MACE-MPA-0 (machine-learned potential) predicts that wurtzite InSb (space group P63mc) has a volume of 36.1 Å³ per atom. Experimentally, InSb (F-43m) has a volume of 33.85 Å³/atom (diffraction). PBEsol predicts that Nb (space group Im-3m) has a volume of 17.4 Å³ per atom. Experiment gives it a volume of 18.07 Å³/atom (diffraction). PBE gives SnGe2O6 (space group No. 5) a volume of 15.6 Å³ per atom. PBE gives Au (space group Fm-3m) a volume of 17.9 Å³ per atom. As measured, it has a volume of 16.96 Å³/atom (diffraction).